Simulation summary

## SrMg2CoGa (space group P4/mmm)
DFT-r2SCAN results
volume: 22.5 Å³ per atom

## 2H-TaSe2 (space group P63/mmc)
r²SCAN+rVV10 results
volume: 22.2 Å³ per atom
experimental value: volume 21.58 Å³/atom (diffraction)

## Cr5Mo (space group Cmmm, No. 65)
DFT-r2SCAN results
volume: 13.3 Å³ per atom

## Tl6LaCa5 (space group Cmmm, No. 65)
DFT-r2SCAN results
volume: 29.2 Å³ per atom

## Pd15Mn4Mg (space group P4/mmm, No. 123)
DFT-r2SCAN results
volume: 14.9 Å³ per atom

## InTa4C2As (space group P-6m2, No. 187)
DFT-r2SCAN results
volume: 14.9 Å³ per atom

## Lu2SrK7B15O30 (space group R32, No. 155)
DFT-r2SCAN results
volume: 13.7 Å³ per atom
experimental value: volume 13.61 Å³/atom (296 K, diffraction)

## AgV4S8 (space group C2/m)
DFT-r2SCAN results
volume: 19.0 Å³ per atom

## Ag2NdTlS3 (space group Pnma, No. 62)
DFT-r2SCAN results
volume: 23.8 Å³ per atom
experimental value: volume 23.43 Å³/atom (296 K, diffraction)

## CaNa4Si2Te6 (space group C2, No. 5)
r²SCAN+rVV10 results
volume: 30.1 Å³ per atom

## InAsSe3 (space group C2/m, No. 12)
r²SCAN+rVV10 results
volume: 29.3 Å³ per atom

## HfAg3Zn12 (space group P4/mmm)
DFT-r2SCAN results
volume: 15.1 Å³ per atom

## YLaTe2 (space group R3m, No. 160)
r²SCAN+rVV10 results
volume: 31.5 Å³ per atom

## ordered Ba0.375Sr0.375Ca0.25 (space group Immm, No. 71)
DFT-r2SCAN results
volume: 56.9 Å³ per atom

## BaFe2Nb2O9 (space group Fmm2)
r²SCAN+U results
volume: 14.3 Å³ per atom

## CoLa7Cl12 (space group R-3, No. 148)
r²SCAN+rVV10 results
volume: 33.1 Å³ per atom

## NaCuCrSe3 (space group P21/m)
DFT-r2SCAN results
volume: 20.8 Å³ per atom

## Ca2Rb3Br7 (space group I4/mmm, No. 139)
r²SCAN+rVV10 results
volume: 36.9 Å³ per atom

## Mn2MgSb4O12 (space group P1, No. 1)
r²SCAN+U results
volume: 13.1 Å³ per atom

## Ba2CuAsO (space group P21/m)
r²SCAN+rVV10 results
volume: 24.2 Å³ per atom

## ordered Sr0.5Ca0.5F (space group R-3m, No. 166)
DFT-r2SCAN results
volume: 23.0 Å³ per atom

## copper(II) oxysulfate (Cu2O(SO4)) (space group Pnnm, No. 58)
DFT-r2SCAN results
volume: 12.9 Å³ per atom
experimental value: Cu2O(SO4) (C2/m): volume 11.94 Å³/atom (diffraction)

## CsSr(N3)3 (space group C2/c)
DFT-r2SCAN results
volume: 16.6 Å³ per atom

## AlLa4 (space group I4/m, No. 87)
DFT-r2SCAN results
volume: 31.8 Å³ per atom